Calculated properties

orthorhombic Ti2LaKO6 (No. 63); DFT (r2SCAN); formation energy -3.31 eV/atom
beta-Li3N (P63/mmc), compare: structure; DFT (PBEsol); volume calculated with the PBEsol functional 8.41 Å^3/atom; formation energy calculated with the PBEsol functional -0.406 eV/atom; vs experimental value: Li3N (P6/mmm): volume = 11.36 Å³/atom (diffraction), formation enthalpy = -166.1 kJ/mol (powder, high-temperature oxide melt drop solution calorimetry)
hexagonal NaRbCO3 (No. 194); GW (G₀W₀@r2SCAN); theoretical band gap 7.86 eV
tetragonal NbBa2CsO5 (No. 140); DFT (r2SCAN); mass per unit volume 5.41 g/cc; energy relative to competing phases 100 meV/atom; cohesive energy (E_coh) 5.59 eV/atom
orthorhombic NiAcGe2 (No. 59), (011) facet, NM calculation; DFT (r2SCAN); work function Φ 3.91 eV
monoclinic Cr2ZnO7 (No. 5), neutral missing O atom, O-rich; r2SCAN+U; defect formation energy 1.84 eV
Na/Pb co-doped SnS (Na: 10^18.52 cm⁻³, Pb: 10^18.4 cm⁻³, growth temperature: 300 °C, anion share: 1); r2SCAN; base-10 logarithm of the hole concentration per cm³ 19.45; acceptor depth 0.00141 eV; log10 of the solubility limit in cm⁻³ 20.09; supersaturation Δμ -0.291 eV
tetragonal La2PbS3F2 (No. 129); hybrid DFT (HSE06); theoretical band gap 1.57 eV
YBiO2Br2 (P21/m); hybrid DFT (HSE06); theoretical Eg^dir 4.69 eV
hexagonal Pt2Cs (No. 191); DFT (PBE); magnetic moment 0.27 μB per atom
tetragonal Sr3Ge2O7 (No. 139), (001) facet; DFT (r2SCAN); valence band maximum below the vacuum level 3.78 eV
single Sn dopant in HfO2 at a relative chemical potential Δμ(O) of −3 eV; r2SCAN (Freysoldt); trap depth of the first electron 0.402 eV; optical trap energy of the first electron 1.54 eV; Eb 0.000 eV